crystal; space group; case; functional; remark; result; lab value
V2MoO8; C2; -; PBEsol; -; harmonic mean of the directional hole effective masses 1.558 m_e; -
Gd1 Ni1 O2; P4/mmm; at a pressure of 12 GPa; PET-OMat-S (machine-learned potential); -; atomic volume 11.3 Å^3/atom; -
Hf1 N2 W1; P6̄; -0.8% equibiaxial strain in (101̄0); MS1; -; mean density of states in a window of roughly ±0.4 eV centred on EF 0.155 states/eV per atom; -
LaAlTiO5; C2/c; -; MACE-MPA-0 (machine-learned potential); -; heat of formation -3.33 eV atom⁻¹; -
Bi1 Nb2 Te3; P3̄m1; -; HSE06+D3(BJ); -; mean density of states in a window of roughly ±0.4 eV centred on EF 0.636 states/eV per atom; -
Li3NpS4; Fmmm; -; SevenNet-l3i5 (machine-learned potential); -; "GH 27.06 GPa; aggregate Young's modulus Y (VRH) 67.38 GPa; polycrystalline Poisson's ratio ν (Hill average) 0.245; longitudinal wave velocity of the polycrystalline aggregate 4.286 km s⁻¹; shear sound speed (polycrystalline) 2.490 km s⁻¹; θD from the mean sound velocity 311.8 K"; -
Ga3AlAs3Sb; R3m; +1.2% biaxial strain in the (0001) plane; HSE06; -; "calculated Eg (direct) 0.629 eV; strain energy 3.045 meV atom⁻¹; half-trace of the in-plane stress tensor (compression negative) 1.790 GPa"; -
FeCd2Al3Ga3; P-62m; -; PBEsol; -; calculated Eg 0.00 eV; -
Ga5N2P2Sb; I-4m2; -; mBEEF; doubtful: it includes the strain energy of another functional's geometry; heat of formation -0.14 eV atom⁻¹; -
Pb2GeSe4; P21/m; on the lattice of Ba2GeSe4; PBEsol; -; conduction-band effective mass 0.27 m_e; -
As2 B3 In1 N2; Pmm2; -; TM; -; calculated Eg 0.18 eV; -
Al5 Co1 Pt4; P4/mmm; keeping the Rh₄CoAl₅ lattice; PBEsol+DMFT; -; "largest persistent d-electron local moment in the paramagnet 0.321 μ_B; maximum equal-time d-shell moment 1.312 μ_B; mass enhancement m*/m 1.239"; -
CO2; R-3m; at 1 GPa; r²SCAN+D3(BJ); -; atomic volume 12.7 Å^3/atom; CO2 (Pa-3) at ambient pressure: volume 14.82 Å³/atom (150 K, diffraction)
Hg8Ag; I4/mmm; on the lattice of Au8Ag; r²SCAN; -; "mean nearest-neighbor separation 2.882 Å; average of the 12 shortest interatomic distances from the Hg site 2.919 Å"; -
Si2 W3; P4/mbm; -2% equibiaxial strain in (001); r²SCAN+SOC; doubtful; strain energy 12.82 meV atom⁻¹; -
Nb2CS2; R-3m; -; r²SCAN+D3(BJ); -; atomic volume 15.8 Å^3/atom; volume 15.76 Å³/atom (diffraction)